Simulation summary

With GGA-PBE, we obtain for Ni6BSi2 in P-62m, #189 (+0.8% uniaxial strain along [0001]) an electronic density of states near the Fermi level (within about 0.2 eV) of 0.441 states/eV per atom.

With GGA-PBE, we obtain for MgZnO2 in R3m (-1.6% biaxial strain in the (0001) plane) a static k value of 7.5.

Calculations on ScZnInC2 in P-4m2 with GGA-PBE yield a unit cell dimension a of 3.823 Å, a c-axis lattice parameter of 5.381 Å, a density of 5.260 g/cm3 and an average nearest-neighbour interatomic distance of 2.274 Å.

Experimentally, ZnTe (zincblende, F-43m) has a formation enthalpy of -119.2 kJ/mol, or -0.6177 eV/atom (298 K). Calculations on wurtzite zinc telluride with LDA yield a formation energy from the elements of -0.42 eV per atom.

When Te (P3121) is measured, the volume is 33.99 Å³/atom (diffraction). With PBE+D3, we obtain for tellurium-I a volume of 33.8 A^3/atom.

Calculations on MoSi2C3 in Imm2, #44 (-0.75% uniaxial strain along [100]) with GGA-PBE yield a longest Si–neighbour distance in the first coordination sphere of 1.904 Å and a strain averaged over the two transverse directions of 0.150 %.

Calculations on MnFePtNi in Pmmm, #47 (+4.5% shear strain between [100] and [010]) with GGA-PBE yield a theoretical VBM–CBM gap of 0.00 eV.

Calculations on Ge3Si3N8 in Pm, #6 (-1% biaxial strain in the (100) plane) with LDA yield a theoretical VBM–CBM gap of 3.52 eV.

With GGA-PBE, we obtain for W2C in P-31m (+3% biaxial strain in the (0001) plane) a volume of 13.0 A^3/atom.

Calculations on Ge2Bi2SeTe4 in Cm, #8 with MACE-MPA-0 (machine-learned potential) yield a formation energy from the elements of -0.16 eV per atom.

In the lab, unstrained Ag2O (Pn-3m) shows a band gap of 1.2 eV (approximate value). Calculations on cubic silver oxide (+1.5% uniaxial strain along [110]) with r²SCAN yield a theoretical VBM–CBM gap of 0.23 eV.

Calculations on SnSrTi2O6 in Amm2 with GGA-PBE yield a theoretical minimum vertical band gap of 1.860 eV.

Calculations on a free-standing 2D crystal of Hf3S4Se2 with HSE06@PBE yield a conduction band minimum below the vacuum level of 4.68 eV.

With GGA-PBEsol, we obtain for Mn6SnGe in P4/mmm (remark: not the ground state) a net magnetization of 1.58 μ_B/atom.

With LDA, we obtain for Co2MoVP4 in P-6m2, #187 (+1.5% uniaxial strain along [0001]) an electronic density of states near the Fermi level (within about 0.2 eV) of 0.428 states/eV per atom, an energy difference ΔE with respect to the unstrained lattice of 2.528 meV per atom and a uniaxial stress σ (positive in tension) of 4.558 GPa.

Calculations on Zn3SSeTe in Imm2, #44 with r²SCAN yield a density of 5.133 g/cm3, an average nearest-neighbour interatomic distance of 2.446 Å, a unit cell dimension a of 4.059 Å, a lattice parameter b of 4.060 Å, a c-axis lattice parameter of 17.07 Å and a mean distance between the zinc site and the 4 closest atoms of 2.482 Å.

Calculations on Na6PbWO8 in P2, #3 with GGA-PBEsol (remark: doubtful) yield a harmonic mean of the directional hole effective masses of 2.389 m₀.

Calculations on lithium digermanate in Ccc2, #37 (on the lattice of Li2Si2O5) with GGA-PBE yield a CBM effective mass of 0.51 m₀.

With revTPSS, we obtain for HfTaTi2O8 in Pmmm, #47 a net magnetization of 0.07 μ_B/atom.

Calculations on scandium aluminate in P4/mbm, #127 with GGA-PBE (remark: without LO-TO splitting) yield a highest Γ-point phonon frequency of 851 1/cm.

Calculations on ScIn2GaO6 in R3 with WC yield a harmonic mean of the directional hole effective masses of 2.005 m₀.

With PBE0, we obtain for titanium orthosilicate in Cmmm, #65 a theoretical minimum vertical band gap of 3.409 eV.

Calculations on Fe2Mn3O8 in Cmce, #64 with PBE+U yield a unit cell dimension a of 6.017 Å, a lattice parameter b of 11.78 Å and a c-axis lattice parameter of 8.208 Å.

Calculations on Al2PSb in P-4m2 (+2.4% uniaxial strain along [100]) with PET-OMat-S (machine-learned potential) yield a volume of 25.5 A^3/atom.

Calculations on Li5NCl2 in R-3m, #166 (+1.5% uniaxial strain along [1-100], other dimensions held) with r²SCAN yield a theoretical VBM–CBM gap of 2.57 eV.

With GGA-PBEsol, we obtain for W3MoO12 in P4/mmm, #123 (+2.4% biaxial strain in the (110) plane, other dimensions held) an energy difference ΔE with respect to the unstrained lattice of 25.12 meV per atom and an average in-plane stress (σxx + σyy)/2 (tensile > 0) of 11.99 GPa.

With GGA-PBEsol, we obtain for a free-standing 2D crystal of Hf2SnS5Se a conduction band minimum below the vacuum level of 5.58 eV.

With PBE+U, we obtain for Tl2CrO3 in Cmcm, #63 a largest atomic spin magnetic moment of 2.130 μ_B.

Calculations on In2GaAlSbAs3 in Cm (-1.5% uniaxial strain along [100]) with GGA-PBEsol yield a longest Al–neighbour distance in the first coordination sphere of 2.546 Å and a strain averaged over the two transverse directions of 0.389 %.

With revPBE, we obtain for TiAl in R-3m an electronic density of states near the Fermi level (within about 0.2 eV) of 1.139 states/eV per atom and a ⟨vF⟩ of 2.802 10⁵ m/s.

With GGA-PBEsol, we obtain for TaNb3O8 in Cmmm a volume of 11.7 A^3/atom.

Calculations on Al3P2As in P3m1, #156 (-0.5% uniaxial strain along [0001]) with PBE+D3(BJ) yield a volume of 21.0 A^3/atom.